Calculated properties

tetragonal silver gallium selenide [P$\bar{4}$m2]; r2SCAN; minimum optical phonon frequency ω$_{min}$ at the Γ point (imaginary modes negative) 42.25 1/cm; Tr(κ$_{L}$)/3 at 300 K 1.599 W m⁻¹ K⁻¹; basal-plane (⊥ c) lattice thermal conductivity at T = 300 K 1.892 W m⁻¹ K⁻¹; phonon thermal conductivity along the c-axis at 300 K 1.013 W m⁻¹ K⁻¹; isotopically pure lattice thermal conductivity κ$_{pure}$ at 300 K, averaged over x, y and z 1.609 W m⁻¹ K⁻¹ [experiment: AgGaSe2 (I-42d): thermal conductivity = 1.1 W/(m K) (single crystal, in the basal plane), thermal conductivity = 1 W/(m K) (single crystal, along c); AgGaSe2 (I-42d): thermal conductivity = 1.1 W/(m K) (295 K, earlier value)]
tetragonal TaPO$_{5}$ [P4/nmm], pressure: 5 GPa; r2SCAN; minimum optical phonon frequency ω$_{min}$ at the Γ point (imaginary modes negative) -85.26 1/cm; relative permittivity ε$_{r}$ (electronic contribution, averaged over directions) 3.782; direction-averaged n(0) 1.945; n$_{e}$ − n$_{o}$ 0.078